compound & space group & system & functional & remark & result & measured \\
\hline
4H-carborundum & - & - & DFT-PBEsol & without LO-TO splitting & highest phonon wavenumber at q = 0 (without LO–TO splitting) 909 cm⁻¹ & SiC (3-layer polytype, F-43m): highest zone-centre phonon = 795 cm⁻¹ (Raman) \\
W$_2$MoSi$_4$Ge$_2$ & C2, No. 5 & (001)-plane biaxial strain: -3.6% & DFT-PBE & - & a 4.515 angstrom; lattice parameter b 7.858 angstrom; c lattice constant 6.880 angstrom; crystal density 9.812 g/cm^3; average nearest-neighbor distance ⟨d$_{NN}$⟩ 2.588 angstrom; minimum first-shell distance around W 2.591 angstrom & - \\
Pb$_3$S$_2$Se & Immm, No. 71 & - & PET-MAD-S 1.6 (machine-learned potential) & - & volume 28 Å³ per atom & - \\
LiH2N & Pccn & - & PBE+D3(BJ) & - & volume 7 Å³ per atom & LiH2N (I-4): volume = 8.13 Å³/atom (diffraction) \\
Ca$_4$NiFe$_8$O$_{17}$ & P1, No. 1 & - & DFT-r2SCAN & - & net magnetic moment μ 0.4 Bohr magnetons per atom & - \\
lithium metatantalate (LiTaO$_3$) & Cmcm, No. 63 & - & GW (G0W0@PBE) & - & calculated minimum vertical band gap 5.742 eV & LiTaO3 (R3c): smallest direct gap = 4.9 eV (298 K) \\
tetragonal lead(II) titanate & - & - & GW (G0W0@LDA) & - & calculated E$_g$ 3.4 eV & - \\
CdRuP2 & R3m & - & DFT-PBEsol & - & density of electronic states g(E) within roughly 0.2 eV on either side of the Fermi level 0.806 states/eV per atom; mean Fermi speed 3.693 10⁵ m/s & - \\
In$_5$P$_2$As$_3$ & Imm2, No. 44 & +2% biaxial strain in (010), no Poisson relaxation & PET-MAD-S 1.6 (machine-learned potential) & - & strain energy 9.216 meV atom⁻¹; average in-plane normal stress (+ tensile, − compressive) 2.583 GPa & - \\
ZrNbTi$_2$Si$_4$ & Pmmm, No. 47 & - & DFT-PBEsol & - & density of electronic states g(E) within roughly 0.2 eV on either side of the Fermi level 0.569 states/eV per atom & - \\
Cr$_2$CoPd & P4/mmm, No. 123 & - & PET-OMat-S (machine-learned potential) & - & volume 12 Å³ per atom & - \\
MgZnO$_2$ & Pmc2$_1$, No. 26 & under uniaxial strain of +2% in the [100] direction, other dimensions fixed & rigid-ion Morse (force field) & without LO-TO splitting & highest phonon wavenumber at q = 0 (without LO–TO splitting) 623 cm⁻¹ & - \\